Simulation summary

Compound & Symmetry & System & Theory & Remark & Result & measured \\
\hline
AgCs2SbI6 & No. 123 & biaxial ε_∥ = +1.2%, (100) plane & SevenNet-l3i5 (machine-learned potential) & - & cell volume per atom 45.9 Å³/atom & - \\
NiCo2Ti2Si4 & No. 156 & biaxial ε_∥ = +1.5%, (11-20) plane & DFT-PBEsol & - & strain component in the direction normal to (11-20) -1.478 % & - \\
GeSi7 & P-4m2 & - & SevenNet-0 (machine-learned potential) & - & isotropic shear modulus μ (Hill approximation) 44.70 GPa; Hill-averaged Young's modulus 114.8 GPa; C11 153.0 GPa; C12 50.43 GPa; C13 63.38 GPa; C33 136.2 GPa & - \\
Al2GaIn2P5 & No. 160 & - & DFT-r2SCAN & doubtful & electron effective mass 0.17 m₀ & - \\
ZnTe & P6422 & - & DFT-PBE & - & isotropic shear modulus μ (Hill approximation) 25.59 GPa; Hill-averaged Young's modulus 65.15 GPa; energy relative to zinc blende 151.3 meV per atom; VRH Poisson's ratio 0.273; speed of sound (longitudinal, polycrystalline) 3.690 km s⁻¹ & ZnTe (F-43m): shear modulus 23 GPa (polycrystal, 298 K), Young's modulus 61.1 GPa, Poisson's ratio 0.3 (isotropic average of measured elastic constants), longitudinal speed of sound 3.8 km/s (298 K) \\
Mn2RhBa3O9 & No. 160 & - & rSCAN & doubtful & average DOS within approximately ±0.4 eV of the Fermi level 0.272 states/eV per atom; spin polarization near E_F -68.46 % & - \\
Sn2SSe & - & nanosheet, cell parameters taken from Ge2SSe & DFT-PBEsol & - & E_vac − E_CBM 3.26 eV & - \\
LiNbO3-type SnZnO3 & No. 161 & - & PBE+D3 & - & theoretical energy gap 1.07 eV & band gap 3.4 eV \\
Zn2Cd3Mg3S8 & No. 12 & - & HSE06@PBE & - & theoretical E_g^dir 1.974 eV & - \\
α-MnTe & - & uniaxial strain ∥ [1-100]: +1%, transverse dimensions constant & DFT-PBE & - & magnetic moment 0.00 μB per atom & - \\
Al2Ga2ScN5 & No. 12 & - & DFT-PBE & - & electron effective mass 0.68 m₀ & - \\
SnNbBa2O6 & No. 123 & at a pressure of 5 GPa & DFT-PBE & - & average DOS within approximately ±0.2 eV of the Fermi level 0.292 states/eV per atom & - \\